Computed values

Ba3 Mg1 S9 Ta2 in P-3m1
functional: WC
calculated Eg^dir: 0.516 eV

zirconium molybdate in C2/m, +1.6% uniaxial strain along [001], other dimensions held
functional: r2SCAN meta-GGA
directionally averaged hole effective mass (harmonic mean): 2.269 m_0

C13H11Br2N2Sb in Cm
functional: r2SCAN meta-GGA
cell parameter a: 8.006 Å
unit-cell edge length b: 16.56 Å
unit-cell parameter c: 5.757 Å
theoretical density: 2.093 g/cm³
nearest-neighbor distance averaged over all atoms: 1.292 Å
angle between the a and c axes of the conventional cell: 97.53 degrees
experimental value: a = 7.781, b = 16.546, c = 5.573 Å (single crystal, 120 K, single-crystal X-ray diffraction, on the paper's own axes)

zinc indium selenide in P-42m
functional: r2SCAN meta-GGA
second-order elastic constant C13: 32.04 GPa
second-order elastic constant C33: 56.05 GPa
second-order elastic constant C44: 30.73 GPa
isotropic Poisson ratio (VRH): 0.274
longitudinal acoustic velocity (polycrystalline average): 3.608 km/s
speed of sound (shear waves, polycrystal): 2.012 km/s

In1 Sc1 Sr2 Te4 in P2/m
functional: GGA-PBEsol
V/N: 32.1 Å³/atom

2H-ScCuO₂ in P6₃/mmc, +1.5% uniaxial strain along [0001], other dimensions held
functional: rigid-ion Morse (force field)
elastic strain energy: 4.419 meV/atom
longitudinal stress in uniaxial tension (+) or compression (−): 7.224 GPa

Mn3Cd11 in C2/m
functional: DFT-LDA
electronic DOS in a window of about ±0.4 eV centered on the Fermi energy: 0.646 states/eV per atom
spin polarization near the Fermi level: -54.62 %
maximum local spin moment: 3.524 μ_B

Ge2 O8 Sn1 Zr1 in P-42m
functional: GGA-PBEsol
V/N: 10.6 Å³/atom

V2TiSi2C5 in P3m1
functional: PET-OMat-S (machine-learned potential)
shear modulus (VRH average): 61.89 GPa
VRH Young's modulus: 167.1 GPa
second-order elastic constant C11: 315.6 GPa
second-order elastic constant C12: 116.0 GPa
second-order elastic constant C13: 122.0 GPa
second-order elastic constant C33: 319.9 GPa

Nd1 Pt2 Zn3 in P6/mmm
functional: GGA-PBEsol
maximum local spin moment: 3.047 μ_B

Cu3 In1 S6 in Cmmm
functional: HSE06 hybrid DFT
remark: doubtful: it includes the strain energy of another functional's geometry
E_f: 0.04 eV/atom

rock-salt HgS in Fm-3m
functional: DFT-LDA
E_f: -0.26 eV/atom
experimental value: HgS (P3121): formation enthalpy -58.2 kJ/mol (298 K, red form)

A15 triniobium aluminide, -1% uniaxial strain along [001]
functional: HSE06 hybrid DFT
electronic DOS in a window of about ±0.2 eV centered on the Fermi energy: 1.083 states/eV per atom
elastic strain energy: -1.873 meV/atom
longitudinal stress in uniaxial tension (+) or compression (−): 0.500 GPa

Al2 Co3 Ni1 in Cm
functional: MACE-MPA-0 (machine-learned potential)
E_f: -0.23 eV/atom

Sn2 Te1 in P6₃/mmc
functional: LDA (VWN)
remark: doubtful
electronic DOS in a window of about ±0.2 eV centered on the Fermi energy: 0.610 states/eV per atom

O3 Pb1 Zn2 in Immm
functional: HSE06 hybrid DFT
first-shell Zn bond distance (max.): 2.135 Å